Within r2SCAN+D3(BJ), a neutral S-on-Sn antisite defect in trigonal SnHfS4 (P-3m1) (pure-element reservoirs, 24-atom supercell) is found to have a ΔE_f of 3.38 eV.
Within DFT-PBE, a (001) slab of lutetium nitride (LuN) (approximately 10 Å thick, with Sc on the outermost Lu sites) (remark: doubtful) is found to have a calculated lowest direct bandgap of 0.303 eV.
Hf5Zr3Si8 (C2) was studied in DFT-r2SCAN (remark: doubtful: it includes the strain energy of another functional's geometry), where its ΔE_f equals -0.90 eV/atom.
A freestanding sheet of 2H-tin disulfide (4 monolayers) was studied in SevenNet-0+D3(BJ) (machine-learned potential), where its cleavage energy E_cl equals 0.29 J/m2.
Within DFT-PBE, the monoclinic Ga3AlN4(010) surface (Cm) (4.8 Å slab) is found to have a valence band maximum below the vacuum level of 5.51 eV.
the tetragonal BiY2O2(101) surface (I4/mmm) (11.1 Å slab) was studied in DFT-PBEsol, where its avg. NN distance r_NN equals 2.384 Å, its film thickness (nucleus to nucleus) equals 9.723 Å and its minimum distance between any two atoms equals 2.086 Å.
A sheet of vulcanite (CuTe) (Pmmn) (3 layers) was studied in PBEsol+D3(BJ), where its density of states within about 0.2 eV of the Fermi energy equals 0.352 states/eV per atom.
Within DFT-r2SCAN, Fe substituting for Co in CoAgCu2 (P3m1) (25% Fe) is found to have a density of states within about 0.4 eV of the Fermi energy of 0.467 states/eV per atom, a spin polarization ratio near the Fermi energy of -44.14 %, a net μ_spin per cell of 8.969 μB and a maximum spin magnetic moment on a single atom of 3.175 μB.
Se at the S position in pyrite-type copper disulfide (dopant: Se, 6.25%) was studied in r2SCAN+D4, where its density of states within about 0.4 eV of the Fermi energy equals 0.484 states/eV per atom.
rhombohedral Ti5C2N3 (R-3m) was studied in GFN1-xTB (tight binding), where its elastic constant C44 equals 111.4 GPa and its isotropic Poisson ratio (VRH) equals 0.298. In experiments on Ti5C2N3 (alloy, Fm-3m), the Poisson's ratio is 0.212 (298 K, sound velocity).
Within PET-MAD-S 1.6 (machine-learned potential), Sb at the Ge position (site 6 of 11) in triclinic Ge11Si3 (P1) (substitution level 1/22) is found to have a substitutional energy of 0.73 eV.
A freestanding sheet of monoclinic aluminum monoselenide (AlSe) (C2/m) (3 monolayers) was studied in r2SCAN+D3(BJ), where its electron affinity (EA) equals 3.45 eV.
Within HSE06@PBE, orthorhombic AlInN2 (Pmn2_1) is found to have a calculated E_g of 2.02 eV. Experimentally, Al0.5In0.5N (alloy, wurtzite, P63mc) has an optical gap of 2.56 eV (film, sputtered on sapphire, degenerate n-type 10^20-10^21 cm-3, Burstein-Moss shifted).
Within DFT-r2SCAN, the (110) surface of zinc-blende CuCl (F-43m) (11.2 Å film) is found to have a calculated E_g of 1.87 eV. When bulk CuCl (sphalerite, F-43m) is measured, the band gap is 3.4 eV (4.2 K, direct).
A (100) slab of CdSrGeTe4 (≈13-Å-thick layer with the outermost Te substituted by Se, indices in the ordered crystal's lattice basis) was studied in HSE06@PBE, where its electron affinity (EA) equals 4.51 eV.
Within PBE+D3(BJ), neutral interstitial Se in trigonal GaIn5Se5S (P3m1) (36 atoms per supercell) is found to have a maximum atomic displacement in the host lattice of 1.018 Å.